Simulation summary

Heusler MnCo₂Si [Fm3̄m, no. 225] by DFT-PBEsol -> a-axis length 5.560 Å, mass per unit volume 7.762 g/cc, average nearest-neighbor distance 2.408 Å, separation of the closest pair of atoms 2.408 Å [expt.: a = 5.67 Å (L21)]
C49-TiSi₂ by DFT-PBEsol -> volume 13.9 Å3/atom [expt.: TiSi2 (Fddd): volume = 14.14 Å³/atom (diffraction)]
PbSn₂S₂Se [Cmcm, no. 63] by MACE-MPA-0 (machine-learned potential) -> highest Γ-point phonon frequency of the simulation cell 181.2 cm^-1
Ga8TeSe3S4, sheet by HSE06@PBE (remark: doubtful) -> EA 3.30 eV
Mg₂Ag₃LiC₄O₁₂ [P1, no. 1] by DFT-PBEsol -> mass per unit volume 4.374 g/cc, average nearest-neighbor distance 1.536 Å, a-axis length 4.910 Å, unit-cell edge length b 6.312 Å, c lattice constant 7.969 Å, mean nearest-neighbour (NN) distance of silver for a coordination number of 3 2.343 Å
NaLiO (sodium lithium oxide) [P6₃/mmc, no. 194], neutral V_{Na} center, 24-atom cell, μ_i = μ_i(pure element) by MACE-MPA-0 (machine-learned potential) -> defect formation enthalpy ΔH_f 1.21 eV
Si₂CN₄ [Aea2, no. 41], (100) facet, d_slab = 11.0 Å by DFT (LDA) -> IP 6.83 eV
Hf₂Ta₃C₅ (hafnium tantalum carbide) [C2/m, no. 12], neutral V_{C} center (site 1 of 3), 30-atom cell, μ_i = μ_i(pure element) by PET-MAD-S 1.6 (machine-learned potential) -> defect formation enthalpy ΔH_f 1.05 eV
BN [Fmm2, no. 42], isolated sheet, N = 3 layers by DFT (LDA) -> cleaving energy 0.17 J m-2
SnHfS₂Se₂ [P3m1, no. 156] by PBE+D3(BJ) -> a-axis length 3.707 Å, c lattice constant 11.85 Å
SnGe3Si2N8 [Pm] by SevenNet-0+D3(BJ) (machine-learned potential) -> formation energy per atom -0.44 eV atom⁻¹
HfSiO₄ [F4̄3m, no. 216], (110) facet, d_slab = 11.7 Å by DFT-PBE -> average nearest-neighbor distance 1.679 Å, film thickness measured between the outermost atomic centers 11.04 Å, separation of the closest pair of atoms 1.550 Å
K₃P (potassium phosphide) [P6₃/mmc, no. 194], (0001) facet, d_slab = 20.3 Å by PET-OMat-S (machine-learned potential) -> surface energy σ 0.19 J m-2
Na₃PaF₈ (sodium protactinium fluoride) [I4/mmm, no. 139], Sr_{Na} center (site 1 of 2), 1-in-6 replacement by PET-OMat-S (machine-learned potential) -> substitutional energy -2.10 eV
In2GaAs2Sb [Imm2], (010) surface, 6.4 Å film by DFT-r2SCAN -> surface energy σ 0.62 J m-2
MoNbSe₄ (molybdenum niobium selenide) [P6̄m2, no. 187], Bi_{Mo} center, 1-in-4 replacement by optB88-vdW (remark: doubtful: it includes the strain energy of another functional's geometry) -> substitutional energy 4.05 eV
ordered W₀.₅Mo₀.₅Ge₀.₅Si₁.₅ [Amm2, no. 38], (010) facet, d_slab = 6.8 Å by DFT-PBE (remark: doubtful) -> electronic DOS in a window of about ±0.2 eV centered on the Fermi energy 0.646 states/eV per atom
ZnSe (zinc selenide), (110) facet, d_slab = 16.2 Å by DFT-HSE06 -> calculated E_g (direct) 2.609 eV [expt.: bulk ZnSe (F-43m): band gap = 2.58 eV (298 K, direct)]
NbSiC₂ [R3m, no. 160] by PET-OMat-S (machine-learned potential) -> Voigt–Reuss–Hill shear modulus 78.80 GPa, Young's modulus (Voigt–Reuss–Hill average) 206.9 GPa, c11 323.8 GPa, c12 107.3 GPa, c13 105.2 GPa, c33 381.1 GPa
ZrO₂ (zirconium oxide), (100) surface slab, approx. thickness 8 Å, Se instead of the outermost O by SCAN -> EA 4.55 eV
ZnCdV₂O₇ (zinc cadmium vanadium oxide) [C2, no. 5] by PET-OMat-S (machine-learned potential) -> highest Γ-point phonon frequency of the simulation cell 875.1 cm^-1, ΔE_mix vs. C2/m Zn₂V₂O₇ and C2/m Cd₂V₂O₇ 7.591 meV atom⁻¹
CaAl₂Si₂ (calcium aluminum silicide) [P3̄m1, no. 164], (112̄0) facet, d_slab = 6.2 Å by DFT-PBEsol -> surface energy σ 1.06 J m-2
LiAuCu [Imma], Al substituting for Li, 8.33% Al by DFT-PBE -> a-axis length 4.903 Å, unit-cell edge length b 5.544 Å, c lattice constant 7.217 Å, average of the 16 shortest interatomic distances from the doping site 3.071 Å, ΔV/V (per-atom volumes) -0.276 %
MgCd₃Zn₂S₆ (magnesium cadmium zinc sulfide) [C2, no. 5] by DFT-PBEsol -> conduction-band effective mass 0.16 m0
Ge₇C [C2/m, no. 12], neutral V_{Ge} center (site 1 of 5), supercell of 32 atoms by r²SCAN+rVV10 -> electronic DOS in a window of about ±0.4 eV centered on the Fermi energy 0.150 states/eV per atom
Al₃GaN₃P [P3m1, no. 156], neutral V_{N} center (next to 1 Al and 3 Ga), 32-atom cell, μ_i = μ_i(pure element) by DFT-r2SCAN (remark: doubtful: it includes the strain energy of another functional's geometry) -> defect formation enthalpy ΔH_f 3.41 eV
WO3 [P4/nmm] by DFT-PBEsol -> c44 59.94 GPa, Poisson's ratio (Voigt–Reuss–Hill average) 0.270, isotropic aggregate V_P 6.830 km s⁻¹, polycrystalline transverse sound velocity 3.834 km s⁻¹, Θ_D (elastic) 527.9 K [expt.: WO3 (phase not stated): Debye temperature = 380 K (1 to 55 K, calorimetric, heat capacity)]
2H-SiC, (101̄0) facet, 8.0 Å thick hydrogen-passivated film by HSE06@PBE -> calculated E_g (direct) 4.246 eV [expt.: bulk SiC (cubic, F-43m): smallest direct gap = 6.0 eV (300 K)]
delafossite InCuO₂, (112̄0) facet, d_slab = 9.9 Å by DFT-PBEsol -> surface energy σ 0.96 J m-2
L12 Pt₃Pd by PET-OMAD-S (machine-learned potential) -> formation energy per atom -0.04 eV atom⁻¹
ordered Sn₀.₂₅Ge₀.₇₅Se, isolated sheet by PET-OMat-S (machine-learned potential) -> mixing enthalpy ΔH_mix with respect to GeSe and SnSe in the same 2D structure 6.589 meV atom⁻¹
GeSiN2O [Cm], neutral N vacancy (next to 2 Ge and 1 Si), 30-atom cell by DFT (LDA) -> net magnetic moment of the simulation cell (spin only) 1 μ_B, largest atomic spin magnetic moment 0.177 μ_B